DFT results

We ran DFT-PBEsol on 2H-CuAlO2 (space group P63/mmc) and found that its calculated band gap is 2.0 eV.
We ran GW (G0W0 from PBE) on rhombohedral Li₂PbTeO₆ (space group R3) and found that its calculated band gap is 1.9 eV.
We ran SevenNet-l3i5 (machine-learned potential) on tetragonal Eu₃In₂O₅F₂ (space group I4/mmm) and found that its volume is 16 Å³ per atom.
In the lab, CuO (C2/c) shows a volume of 9.85 Å³/atom (diffraction). When NaCl-type cupric oxide is calculated with SevenNet-0 (machine-learned potential), the volume is 10 Å³ per atom.
We ran PBE+D3(BJ) on trigonal LaScTe₃ (space group P3m1) and found that its lowest optical phonon at the zone centre (negative if imaginary) is 17.87 cm⁻¹.
We ran DFT-PBEsol on antifluorite K2O (space group Fm-3m) (+1.6% uniaxial strain along [111], other dimensions held) (remark: without LO-TO splitting) and found that its top optical phonon is 202 cm⁻¹.
When trigonal ZrMo₃N₄ (space group P3̄m1) (+3.38% shear strain between [1-100] and [0001]) is calculated with DFT-r2SCAN, the density of states within about 0.2 eV of the Fermi level is 0.376 states/eV per atom, the energy relative to the unstrained cell is 9.442 meV/atom and the shear stress is 8.495 GPa.
We ran LAK on trigonal CrZr₄NbN₆ (space group P3̄m1) and found that its net moment is 0.2 μB per atom.